Calculated properties

When In₂AlGaO₆ (R3, rhombohedral) is calculated with DFT (PBEsol), the calculated energy gap is 2.1 eV.

We ran PBE0@PBE on Cd₄P₆ICl (C2, monoclinic) and found that its calculated energy gap is 2.5 eV.

When CaCo₂As₂ (I4/mmm, tetragonal) is calculated with DFT (PBE), the calculated energy gap is 0.0 eV.

When alpha-WP₂(100) surface (14.9 Å film) is calculated with r2SCAN meta-GGA, the calculated energy gap is 0.0 eV. As measured, bulk WP2 (Cmc21) has a band gap of 0 eV (a metal, no gap).

When GeSiO₄(110) surface (I4₁md, tetragonal) (4.3 Å film) is calculated with PBE0@PBE, the calculated energy gap is 5.8 eV.

We ran PBE0 on HfTiSn2S8 (C2/m) and found that its calculated energy gap is 1.5 eV.

We ran DFT (PBEsol) on Nb(111) surface (5.7 Å film) and found that its calculated energy gap is 0.0 eV. As measured, bulk Nb (Im-3m) has a band gap of 0 eV (a metal, no gap).

When the (010) surface of AlAsN2O (Cc) (11.6 Å film) is calculated with HSE06@PBE, the calculated energy gap is 3.6 eV.

We ran WC on chalcopyrite CuInS₂(110) surface (7.9 Å film) and found that its calculated energy gap is 0.8 eV. Experiment gives bulk CuInS2 (chalcopyrite, I-42d) a band gap of 1.5 eV (298 K).

When Sc₂GaN₃ (Immm, orthorhombic) is calculated with DFT (PBE), the calculated energy gap is 0.9 eV.

When Na₃LiC₄ (Pmm2, orthorhombic) is calculated with DFT (PBE), the calculated energy gap is 3.3 eV.

We ran HSE06 hybrid DFT on Na2TaNbO6 (Amm2) and found that its calculated energy gap is 5.2 eV.